[PBEsol] Al₂AsSb in R3m, neutral V_As defect, 28-atom cell, from the pure elements: defect formation energy = 3.68 eV
[PBEsol] (010) β-CsCrCl₃ surface, 14.2 Å film (remark: not the ground state): surface energy = 0.16 J/m²
[PBE] (112̄0) In₂PSb surface in P3m1, 4.4 Å film: ionization potential = 5.22 eV
[MACE-MPA-0 (machine-learned potential)] YInSc₂AlGaN₆ in C2: energy of mixing from YInSc2Al2N6 and YInSc2Ga2N6 in the C2 structure = 0.068 meV/atom
[LDA] (010) InGa₂As₃ surface in Imm2, 18.3 Å film: electron affinity = 4.47 eV
[PBE] TaTi2C3 in Immm, (010) surface, 8.8 Å film: surface energy = 1.57 J/m²
[r2SCAN+rVV10] (110) Si surface in Ia3̄, 14.1 Å film, hydrogen-capped (remark: doubtful: it includes the strain energy of another functional's geometry): surface energy relative to the bulk and H2 molecules = 0.181 J/m²
[r2SCAN] (010) CSi₄ surface in C2/m, 7.0 Å film: surface energy = 1.23 J/m²
[PBE] (100) NiCuAl surface in I4mm, 7.3 Å film: work function = 4.46 eV
[PET-MAD-S 1.6 (machine-learned potential)] rock-salt InN in Fm3̄m: longitudinal speed of sound in a polycrystal = 6.220 km/s, transverse speed of sound in a polycrystal = 3.531 km/s, elastic Debye temperature = 502.4 K [experiment: InN (wurtzite, P63mc): Debye temperature 660 K (calorimetric, calorimetry)]
[PBE] CdP₂ in I4₁22: theoretical widest gap near the Fermi level = 0.721 eV, theoretical gap between filled and empty levels = 0.721 eV [experiment: CdP2 (phase not stated): band gap 2.02 eV]
[PBE] (010) Cd₃Zn₂Se₄Te surface in Cm, 8.6 Å film: mean distance to the nearest neighbour = 2.544 Å, distance between the film's outermost nuclei = 7.116 Å, shortest distance between two atoms = 2.422 Å
[PBEsol] In₂Al₄As₃P₃ in P3m1: volume = 23.2 Å³ per atom
[r2SCAN] LiOH, neutral V_H defect in a sheet, 24-atom cell: height between the outermost atoms = 3.600 Å, mean outward shift of the defect site's first shell of neighbours = 0.142 Å, largest shift of a host atom = 0.142 Å
[PBE] ZrTiSi₄ in P2₁/m: energy of formation = -0.60 eV per atom
[SevenNet-l3i5 (machine-learned potential)] Hf3CN2 in C2/m, neutral C vacancy, 30-atom cell, from the pure elements: defect formation energy = 1.84 eV
[PBEsol] (001) ThGe₂ surface in Cmcm, 4.0 Å film: surface energy = 1.14 J/m²
[PBE] (100) NaYZnN₂ surface in I4mm, 5.3 Å film: surface energy = 1.30 J/m²
[MACE-MPA-0 (machine-learned potential)] ZrNiAl-type YPdAl: volume = 20.5 Å³ per atom
[r2SCAN] NiAl6 in R-3m, (11-20) surface, 5.6 Å film: density of states within about 0.2 eV of the Fermi level = 0.391 states/eV per atom
[PBEsol] MnNiF4 in Cmmm, neutral Mn vacancy, 24-atom cell, from the pure elements (remark: not the ground state; doubtful): defect formation energy = 2.27 eV
[PBEsol] (001) PtPb₄ surface in Ccce, 10.0 Å film: mean distance to the nearest neighbour = 2.770 Å, distance between the film's outermost nuclei = 8.882 Å, shortest distance between two atoms = 2.709 Å
[LDA] (112̄0) Hg₄ZnSeTe₄ surface in R3m, 9.0 Å film: theoretical band gap = 0.82 eV
[SevenNet-0 (machine-learned potential)] Ag₂CO₃ in P2₁/m: volume = 13.5 Å³ per atom [experiment: volume 12.57 Å³/atom (diffraction)]